Calculated properties

Compound	Space group	Case	Functional	Cell volume per atom [Å^3/atom]	measured
RbYCdN2	No. 16	-	PET-MAD-S 1.6 (machine-learned potential)	24.7	-
ordered Cd0.5Hg0.5S	No. 8	uniaxial strain ∥ [100]: -1%	PBEsol	25.1	-
Mo7Ag	C2/m	+2% biaxial strain in the (001) plane	PET-OMat-S (machine-learned potential)	16.3	-
fcc niobium metal	-	-	PBEsol	18.1	Nb (Im-3m): volume = 18.56 Å³/atom (diffraction)
Sr2IrNiO6	I4/m	-	PBE	12.4	-
SnTaSe2Te2	No. 8	-	r2SCAN+D3(BJ)	27.1	-
GeSi2O6	C2	-	PBE	13.7	-
cubic perovskite PZO	-	optimized from Pm-3m input geometry	PBE	14.7	PbZrO3 (Pbam): volume = 14.25 Å³/atom (300 K, diffraction)
ordered PbZr0.5Ti0.5O3	No. 123	pressurized to 3 GPa	PBE	13.4	-
ordered TaW1.5Mo0.5	No. 35	-	optB88-vdW	16.7	-
ordered Sn0.5Ge0.5Se	No. 123	-	PET-OMAD-S (machine-learned potential)	23.9	-
LuYAl2O6	No. 44	-	MACE-MPA-0 (machine-learned potential)	10.2	-
Fe2PtNi	P4mm	+1% uniaxial strain along [001]	PBEsol	12.2	-
ordered Cd0.5Zn0.5S	No. 115	-	WC	21.8	-
YAlPAs	No. 25	pressurized to 1 GPa	PET-OMat-S (machine-learned potential)	26.6	-
WMoAl10	P312	at 16 GPa	EAM (force field)	14.7	-
rock-salt ZrC	Fm-3m	at 10 GPa	PET-MAD-S 1.6 (machine-learned potential)	12.6	ZrC (Fm-3m) at ambient pressure: volume = 12.98 Å³/atom (298 K, diffraction)
NaIn	No. 59	-	MACE-MPA-0 (machine-learned potential)	28.0	NaIn (Fd-3m): volume = 24.63 Å³/atom (diffraction)
ordered MoS1.5Se0.5	No. 156	uniaxial strain ∥ [11-20]: +1%	PBE+D3(BJ)	18.0	-
BaCuInH6	No. 216	-	PET-OMat-S (machine-learned potential)	13.2	-
TaCo2Cu	No. 156	-	PBEsol	12.8	-
Ga2NSb	No. 115	-	optB88-vdW	20.2	-
Zr2Ti2CN3	No. 166	-	r2SCAN	11.0	-
MnCoAs4	P2/m	+2% biaxial strain in the (001) plane	PBEsol	15.5	-